Calculated properties

monoclinic Cs<sub>13</sub>NaMgGe<sub>16</sub> (P2<sub>1</sub>/c); r2SCAN meta-GGA; ΔE<sub>f</sub> -0.31 eV atom⁻¹
tetragonal Mg<sub>15</sub>Hf<sub>16</sub>ZrN<sub>32</sub> (P-4m2); r2SCAN meta-GGA; ΔE<sub>f</sub> -1.69 eV atom⁻¹
orthorhombic Ag<sub>2</sub>MnSiO<sub>4</sub> (Pmn2<sub>1</sub>); r2SCAN+rVV10; ΔE<sub>f</sub> -1.68 eV atom⁻¹
hexagonal Gd<sub>3</sub>NiAlO<sub>7</sub> (P6<sub>3</sub>); HSE06 hybrid DFT; calculated band gap 5.05 eV
rhombohedral Ca<sub>6</sub>HgI<sub>12</sub> (R-3); r2SCAN meta-GGA; net magnetization 0.00 μB per atom
monoclinic Mg<sub>7</sub>Nb<sub>18</sub>O<sub>36</sub> (Pm); r2SCAN meta-GGA; net magnetization 0.00 μB per atom
trigonal Hf<sub>2</sub>ZrSe<sub>6</sub> (P-3m1), wavelength: 1550; HSE06 hybrid DFT; HSE06 refractive index at 1550 nm 3.05; birefringence Δn (λ = 1550 nm, HSE06 bands) 0.506
orthorhombic NiRh<sub>3</sub>O<sub>8</sub> (Fmmm); r2SCAN meta-GGA; bulk modulus B<sub>0</sub> 237 GPa
(001)-oriented orthorhombic Mg<sub>16</sub>O<sub>15</sub> surface (Pmmm); r2SCAN meta-GGA; O adsorption energy (r2SCAN) -2.58 eV
Ag2ZnF4 (Pbam); DFT (PBEsol); ΔE<sub>f</sub> -1.48 eV atom⁻¹
triclinic Li<sub>11</sub>CuMo<sub>6</sub>O<sub>24</sub> (P1), carriers: holes; HSE06 hybrid DFT; assured hole DOS mass m<sub>dh</sub> calculated with the HSE06 hybrid functional 15.69 mₑ; valence band complexity factor N<sub>v</sub>*K* from HSE06 0.0; assured hole Fermi surface complexity factor (HSE06) 0.0; smallest HSE06-calculated vertical energy distance from the hole band to the next band near the VB edge 0.10 eV
trigonal Na<sub>2</sub>Ca<sub>11</sub>Mg<sub>21</sub>Ga<sub>2</sub>O<sub>36</sub> (P3m1); PBE0; atomic volume 10.7 Å3/atom
zircon-type YAsO<sub>4</sub>; r2SCAN meta-GGA; bulk modulus B<sub>0</sub> 140 GPa [experiment: bulk modulus = 142 GPa (zircon, powder, 300 K, high-pressure XRD)]
L12 TiIr<sub>3</sub> (Pm-3m); r2SCAN meta-GGA; root-mean-square Fermi speed ⟨v_F²⟩^(1/2) 5.28 10⁵ m/s; a-axis plasma frequency 5.88 eV; plasma energy along the b direction 5.88 eV; plasma frequency along the c axis 5.88 eV
Pd5GaAs (P4/mmm); r2SCAN meta-GGA; net magnetization 0.00 μB per atom
orthorhombic CaLuHfO<sub>3</sub>N (Pnma); PBE0; atomic volume 12.5 Å3/atom